DFT results

We ran r2SCAN on LiY2S3 (C2/m) and found that its formation enthalpy is -2.18 eV/atom.
When GaAl(H2S)BrCl5·H2O (P21) is calculated with r2SCAN+rVV10, the formation enthalpy is -1.19 eV/atom.
We ran Boltzmann equation in r2SCAN on B3 BeTe (temperature: 300) and found that its mean phonon thermal conductivity at 300 K calculated with the r2SCAN functional is 77.7 W/mK, its 300 K lattice thermal conductivity (LTC) in the lowest-κ direction from r2SCAN Boltzmann transport calculations is 77.73 W/mK, its ratio of κL in the most conductive direction to that in the least conductive at 300 K (Boltzmann transport, r²SCAN) is 1.00, its mean phonon Γ/ω at 300 K (r2SCAN BTE) is 0.23 % and its off-diagonal fraction κOD/κL at 300 K (BTE, r2SCAN) is 0.22 %.
We ran r2SCAN on AgBi2Cu3O7 (silver bismuth copper oxide) (P2/m) and found that its theoretical density is 8.05 g/cm^3, its ΔE vs. competing phases is 97 meV/atom, its cohesion energy is 3.81 eV/atom and its density of states at the Fermi level is 0.11 per eV per atom.
When NaSi3As (R3m) (temperature: 300) is calculated with Boltzmann equation in PET-MAD, on a structure that the potential relaxed and DFT didn't, the average phonon thermal conductivity at 300 K from Boltzmann transport with an ML potential is 5.67 W/mK, the κL along the highest-κL direction (BTE, MLIP, 300 K) is 8.18 W/mK, the smallest principal value of the MLIP-based BTE lattice thermal conductivity tensor at 300 K is 0.66 W/mK, the κL anisotropy (max/min) at 300 K from the phonon BTE with an ML potential is 12.38, the direction-averaged LTC in the isotopically pure limit at 300 K (MLP-based phonon BTE) is 5.71 W/mK and the MLIP-predicted mean relative line width of the phonon modes at 300 K from the Peierls-Boltzmann equation is 1.42 %.
We ran r2SCAN on a (1 0 5)-oriented surface of Y3As2Se (Immm) and found that its surface formation energy is 0.88 J/m2.
We ran r2SCAN+U on Cu2WO4 (copper tungsten oxide) (I41/a) and found that its formation enthalpy is -1.33 eV/atom.
We ran ensemble Monte Carlo (on r2SCAN's valleys corrected by HSE06) on In4Al3P7 (indium aluminum phosphide) (Imm2) (bands: hse06, direction: fastest, kelvin: 300, field: 100, length: 50) and found that its μe along the field (Monte Carlo) is 360 cm2/V·s.
When MgP2 (I4122) is calculated with r2SCAN, the net magnetic moment μ is 0.00 μB per atom.
We ran r2SCAN on SnSe2 (tin selenide) (Fd-3m) and found that its net magnetic moment μ is 0.00 μB per atom.
We ran HSE06+D3 on As2Te3 (C2/m) and found that its cell volume per atom is 26.6 Å³ per atom. Experimentally, it has a volume of 28.35 Å³/atom (300 K, diffraction).
When Ba2PbTe3O9 (P3) is calculated with HSE06, the computed smallest direct band-gap energy Eg,dir is 3.14 eV and the bandgap calculated with spin–orbit coupling (SOC) is 2.71 eV.
We ran r2SCAN+rVV10, from the optical spectrum on Pt3S2 (platinum sulfide) (Cmmm) and found that its plasma frequency ωp of the free electrons is 4.43 eV.
When Ag3Zn2In (P-3m1) is calculated with r2SCAN, the current spin polarisation (positive for majority spin) is 0.00 %, the lowest intraband plasma frequency over all polarization directions is 6.77 eV, the maximum directional plasma frequency ωp,max is 7.97 eV, the ρ × λ is 11.7 10⁻¹⁶ Ω m², the minimum ρλ over the transport axes is 11.0 10⁻¹⁶ Ω m² and the worst-axis ρλ product is 13.6 10⁻¹⁶ Ω m².
When Rb6PtGe2O2S6 (P-1) is calculated with r2SCAN, the computed smallest direct band-gap energy Eg,dir is 2.51 eV and the bandgap calculated with spin–orbit coupling (SOC) is 2.44 eV.
We ran r2SCAN on In6ScSe2S6 (Fm-3m) and found that its shear modulus is 15.1 GPa and its Young's modulus E is 41.8 GPa.
We ran r2SCAN, for the best-conducting or the mean polarisation on InPb intermetallic (I41md) and found that its lowest plasmon energy for the electric field along the most conductive direction or averaged over directions is 11.75 eV.
We ran Boltzmann equation in PET-MAD, on a structure that the potential relaxed and DFT didn't on Ca2WRe2O12 (C2/c) (temperature: 300) and found that its relative coherence contribution to the lattice thermal conductivity at 300 K (BTE, machine-learned potential) is 26.94 %, its Γ_4ph/Γ_total of heat-carrying modes (300 K, BTE, ML potential) is 6.5 %, its κ-weighted median phonon MFP (MLIP, BTE, 300 K) is 15.0 nm, its κph(300 K) along a from Boltzmann transport with a machine-learned force field is 1.31 W/mK, its κL along b at 300 K (BTE, MLIP) is 1.54 W/mK and its MLIP-based BTE lattice thermal conductivity along c at 300 K is 1.26 W/mK.
When Tc2OsC (P-6m2) is calculated with r2SCAN, the formation enthalpy is -0.07 eV/atom.
We ran TASK on CeHf7O16 (P-42m) and found that its computed energy gap is 2.91 eV.
When GaSeCl (Pmn21) is calculated with HSE06+D3, the computed smallest direct band-gap energy Eg,dir is 3.91 eV, the bandgap calculated with spin–orbit coupling (SOC) is 3.80 eV, the theoretical density is 4.05 g/cm^3 and the ΔE vs. competing phases is -30 meV/atom. When GaSeCl (phase not stated) is measured, the density is 3.54 g/cm³.
When Re4Al7Ge (rhenium aluminum germanide) (P4mm) is calculated with r2SCAN, the computed energy gap is 0.00 eV.
When Ru3In2Sb5 (ruthenium indium antimonide) (I-43m) is calculated with r2SCAN+rVV10, the formation enthalpy is -0.23 eV/atom.
We ran r2SCAN+rVV10 on a (3 1 -2)-oriented surface of InGaSe3 (indium gallium selenide) (Cm) (remark: may be polar) and found that its surface formation energy is 0.54 J/m2.